Within HSE, a sheet of CrSBr (-1.2% uniaxial strain in its plane, at right angles to a shortest lattice vector) is found to have an ionization energy of 7.0 eV.
Within GGA-PBEsol, cubic Mg3CdO4 (#221) ((001) biaxial strain, ε = +1%) is found to have a volume of 11 Å^3/atom.
Within AM05, SnFCl (P4/nmm) (remark: without LO-TO splitting) is found to have a highest-frequency Γ mode without LO–TO splitting of 291 cm⁻¹.
orthorhombic Ni2GeNb (#59) was studied in GGA-PBE, where its formation energy from the elements equals -0.3 eV atom⁻¹.
Within GGA-PBE, hexagonal Pd2Ge (#194) is found to have a near-Fermi-level density of states (DOS, window half-width ≈ 0.2 eV) of 0.558 states/eV per atom.
Within WC, anatase-type SnO2 (#141) is found to have a volume of 14 Å^3/atom. In the lab, SnO2 (P42/mnm) shows a volume of 11.92 Å³/atom (diffraction).
AgCu3Ru2S6 (C2/m) was studied in rev-vdW-DF2, where its formation energy from the elements equals -0.2 eV atom⁻¹.
tetragonal YInN2 (#139) was studied in GGA-PBE, where its volume equals 14 Å^3/atom.
BaPbHf2O6 (P4/mmm) was studied in GGA-PBEsol, where its lowest zone-centre optic mode frequency (negative when imaginary) equals -95.39 cm⁻¹.
orthorhombic NbW3Se8 (#25) (-3% uniaxial deformation along [100], cell otherwise fixed) was studied in r²SCAN+D3(BJ), where its computed band gap E_g equals 0.0 eV.
tetragonal BaPbAl4Te8 (#89) (+3% (001) biaxial strain, out-of-plane dimension fixed) was studied in GGA-PBE, where its average nearest-neighbor distance equals 2.799 angstrom, its min. Al–1NN distance equals 2.652 angstrom and its longest Al bond length in the first coordination shell equals 2.680 angstrom.
wurtzite InN (#186) (-1.5% uniaxial deformation along [0001], cell otherwise fixed) was studied in AM05, where its lowest zone-centre optic mode frequency (negative when imaginary) equals 84.89 cm⁻¹.